We ran HSE on HfMoGe4 (C2/m) and found that its V/N is 16.3 Å^3/atom.

We ran HSE on Mg6AlSn (P4/mmm, #123) and found that its V/N is 21.6 Å^3/atom.

We ran GGA-PBEsol on Ag4Sn2Se3STe2 (P1, #1) and found that its V/N is 28.0 Å^3/atom.

We ran HSE on Mg2SeTe (R3m, #160) and found that its V/N is 29.8 Å^3/atom.

When ScPdCuGe2 (I-4m2, #119) (-3.6% (001) biaxial strain) is calculated with GGA-PBEsol, the V/N is 15.5 Å^3/atom.

Experiment gives CaTe (Fm-3m) a volume of 31.93 Å³/atom (diffraction). When CaTe (Pm-3m, #221) is calculated with MS2, the V/N is 29.9 Å^3/atom.

When MoCu3 (Pmmn) is calculated with SevenNet-0 (machine-learned potential), the V/N is 12.7 Å^3/atom.

We ran GGA-PBEsol on Pb2AsI (R3m, #160) and found that its V/N is 32.2 Å^3/atom.

We ran optB88-vdW on InGa2P2As (I-4m2, #119) (+3.6% (001) biaxial strain) and found that its V/N is 24.4 Å^3/atom.

We ran r²SCAN on Cu2InAlTe4 (I-4, #82) and found that its V/N is 28.8 Å^3/atom.

We ran r2SCAN+D3(BJ) on La2SeF2Cl2 (R-3m, #166) and found that its V/N is 22.6 Å^3/atom.

We ran optB88-vdW on Ru2Si (Fm-3m, #225) (pressure: 8 GPa) and found that its V/N is 14.4 Å^3/atom.

We ran TM on Mg2LaZn2 (I4/mmm) and found that its V/N is 22.2 Å^3/atom.

We ran r²SCAN on SrAg2Te2 (I4/mmm, #139) and found that its V/N is 27.9 Å^3/atom.

We ran HSE on TaNb2Bi3 (I41md, #109) and found that its V/N is 22.5 Å^3/atom.

We ran GGA-PBEsol on V8Pd (I4/mmm, #139) and found that its V/N is 13.1 Å^3/atom.